Simulation summary

3C-SiC (space group F-43m), (110) surface, 4.6 Å film, hydrogen-capped; PET-OMAD-S+D3(BJ) (machine-learned potential); surface energy relative to the bulk and H2 molecules: 0.272 J/m²
orthorhombic CdZrNi₂In (space group Cmmm); DFT (PBEsol); formation energy: -0.2 eV per atom
GaAlB4N6 (space group Cm), neutral N vacancy (site 6 of 6), 36-atom cell; r2SCAN meta-GGA; net spin moment of the cell: 1 μB; largest spin moment on one atom: 0.095 μB
(010)-oriented orthorhombic CdCoF₄ surface (space group Cmmm), thickness t = 13.9 Å; RPBE; largest spin moment on one atom: 2.722 μB
rhombohedral GeSi₃ (space group R3m), As_Ge, 1 in every 7 substituted; DFT (PBE); substitution energy: 0.4 eV
B2 CoAl (space group Pm-3m), (110) surface, 10.0 Å film; DFT (PBE) (remark: doubtful: it includes the strain energy of another functional's geometry); surface energy: 2.1 J/m²
orthorhombic Hf₃ZrO₈ (space group Pmm2), V_O⁰ (site 6 of 6), supercell size: 24 atoms, reference: pure elements; r2SCAN meta-GGA (remark: doubtful: it includes the strain energy of another functional's geometry); formation energy: 6.7 eV
TaNO (space group C2/m); PET-MAD-S 1.6+D3(BJ) (machine-learned potential); volume: 13 Å³ per atom [experiment: volume = 13.51 Å³/atom (diffraction)]
monoclinic Ga₃Al₂P₅ (space group Cm); DFT (PBE); lattice constant a: 6.745 Å; lattice constant b: 3.895 Å; lattice constant c: 16.04 Å
tetragonal Y₄P₂SeS₂ (space group P-42m); DFT (PBE); formation energy: -1.3 eV per atom
Mg2SSe (space group P-4m2); r2SCANh+D4; theoretical widest gap near the Fermi level: 4.031 eV; theoretical gap between filled and empty levels: 4.031 eV
GeTe, (11-20) surface slab, roughly 8 Å in thickness, outermost Ge sites occupied by Pb; HSE06 hybrid DFT; theoretical band gap: 1.0 eV
(010)-oriented orthorhombic BiSI surface (space group Pnma), thickness t = 8.3 Å; r2SCAN meta-GGA; ionization potential: 6.2 eV [experiment: BiSI (Pnma): ionisation energy = 6.1 eV (approximate, BiOI contamination on sample surface)]
orthorhombic Sc₇AlN₈ (space group Cmmm), Al_Sc⁰ (site 3 of 3), supercell size: 32 atoms, reference: pure elements; MACE-MPA-0 (machine-learned potential); formation energy: 2.4 eV
rhombohedral Pt₃NiAl₄ (space group R3); DFT (PBEsol) (remark: doubtful); density of states within about 0.4 eV of the Fermi level: 0.196 states/eV per atom
(111)-oriented vacancy-ordered double perovskite Rb₂TiCl₆ surface (space group Fm-3m), thickness t = 11.8 Å; HSEsol; electron affinity: 4.2 eV